[DFT (r2SCAN)] Mo2ReSnS8 (molybdenum rhenium tin sulfide) in Pmm2, No. 25, Pmm2 configuration, 0% heteroatomic pairs: DOS within ~0.4 eV of EF = 0.094 states/eV per atom
[DFT (PBEsol)] NiCoRu2Sr4Si4 in Aem2, No. 39: DOS within ~0.4 eV of EF = 0.648 states/eV per atom, energy relative to the ordered I-42m structure = 6.955 meV/atom
[DFT (r2SCAN)] Mn16SnGe (manganese tin germanide) in C2/m, No. 12, +3.6% uniaxial deformation along [010], cell otherwise fixed (remark: doubtful: the average over energy may be far from the value at the Fermi level itself, and can even change the other way): DOS within ~0.4 eV of EF = 1.098 states/eV per atom
[DFT (r2SCAN)] V2Ti3Si4 (vanadium titanium silicide) in P2_1/c, No. 14, +1.5% equibiaxial strain in (001): DOS within ~0.4 eV of EF = 0.507 states/eV per atom, strain energy = 7.061 meV/atom, average in-plane normal stress (+ tensile, − compressive) = 5.193 GPa
[hybrid DFT (HSE06)] Co6Ga5Al in Cmmm: DOS within ~0.4 eV of EF = 0.330 states/eV per atom
[MS0] TaW4MoN6 (tantalum tungsten molybdenum nitride) in P-6m2, No. 187, +3% equibiaxial strain in (11-20): DOS within ~0.4 eV of EF = 0.502 states/eV per atom
[optB86b-vdW] NpGa3 intermetallic in P4/mmm, No. 123, [110] axis strained uniaxially by +1.5% (remark: not the ground state): DOS within ~0.4 eV of EF = 1.663 states/eV per atom, largest single-site spin moment (m_max) = 3.478 Bohr magnetons; vs measured: unstrained NpGa3 (Pm-3m): ordered moment 1.5 μB (for Np, Mössbauer spectroscopy)
[HSE06+D3(BJ)] Re2Mo2S7Se in P3m1, No. 156, pressurized to 1.5 GPa: DOS within ~0.4 eV of EF = 0.371 states/eV per atom
[vdW-DF-C09] Ta3AgAu in Cm: DOS within ~0.4 eV of EF = 0.592 states/eV per atom
[DFT (r2SCAN)] Ir3Cd7 in Im-3m, -0.5% biaxial strain in the (111) plane: DOS within ~0.4 eV of EF = 0.470 states/eV per atom, strain energy = 0.420 meV/atom, average in-plane normal stress (+ tensile, − compressive) = -0.434 GPa
[r²SCAN+D3(BJ)] W3ReS7Te in P3m1, No. 156 (remark: doubtful): DOS within ~0.4 eV of EF = 0.275 states/eV per atom, spin polarization near EF = 19.23 %, largest single-site spin moment (m_max) = 0.446 Bohr magnetons
[DFT (r2SCAN)] Ti10Mn8FeRu intermetallic in I4/mmm, No. 139 (remark: doubtful): DOS within ~0.4 eV of EF = 0.813 states/eV per atom, spin polarization near EF = -63.35 %, largest single-site spin moment (m_max) = 2.156 Bohr magnetons
[TM] Si3NbHf2N6 in P3m1, No. 156: DOS within ~0.4 eV of EF = 0.230 states/eV per atom
[DFT-LDA] UNi2Ge2 (uranium nickel germanide) in I4/mmm, No. 139, +1% equibiaxial strain in (100): DOS within ~0.4 eV of EF = 1.738 states/eV per atom, largest single-site spin moment (m_max) = 1.727 Bohr magnetons
[AM05] MnRh in Pm-3m, spins up-up-down: DOS within ~0.4 eV of EF = 0.997 states/eV per atom, spin polarization near EF = 13.25 %, largest single-site spin moment (m_max) = 3.440 Bohr magnetons, relative total energy (ferromagnetic start = 0) = -1.224 meV per Mn atom; vs measured: MnRh (tetragonal CuAu (L1_0) type, P4/mmm): ordered moment 2.3 μB (for Mn, 77 K, neutron diffraction)
[DFT (r2SCAN)] Zr8C4O in P-4m2, No. 115: DOS within ~0.4 eV of EF = 0.476 states/eV per atom
[rSCAN] PdAg2Cu3Sn6 intermetallic in P3m1, No. 156: DOS within ~0.4 eV of EF = 0.347 states/eV per atom
[DFT (PBEsol)] Pd3PtNi6 intermetallic in Pm, No. 6, Pm configuration, 54% heteroatomic pairs: DOS within ~0.4 eV of EF = 1.482 states/eV per atom, spin polarization near EF = -57.96 %, largest single-site spin moment (m_max) = 0.786 Bohr magnetons
[DFT (PBEsol)] C14 Co2Ta, [11-20] axis strained uniaxially by +1.5%: DOS within ~0.4 eV of EF = 1.431 states/eV per atom, strain energy = 3.028 meV/atom, longitudinal stress in uniaxial tension (+) or compression (−) = 5.215 GPa
[MGGAC] Au5Al2 intermetallic in C2/c, No. 15: DOS within ~0.4 eV of EF = 0.261 states/eV per atom
[SOGGA] Al7N3P3As in Imm2, No. 44, constrained to the Ga7N3P3As lattice: DOS within ~0.4 eV of EF = 0.051 states/eV per atom
[HISS] Zr2NiSi3 (zirconium nickel silicide) in P6_3/mmc, No. 194: DOS within ~0.4 eV of EF = 0.256 states/eV per atom
[WC] Al5Zn intermetallic in Pmma, No. 51: DOS within ~0.4 eV of EF = 0.375 states/eV per atom
[hybrid DFT (HSE06)] ZrRuSi (zirconium ruthenium silicide) in Pnma, No. 62: DOS within ~0.4 eV of EF = 0.229 states/eV per atom, energy difference ΔE with respect to the P-62m phase = -6.55 meV/atom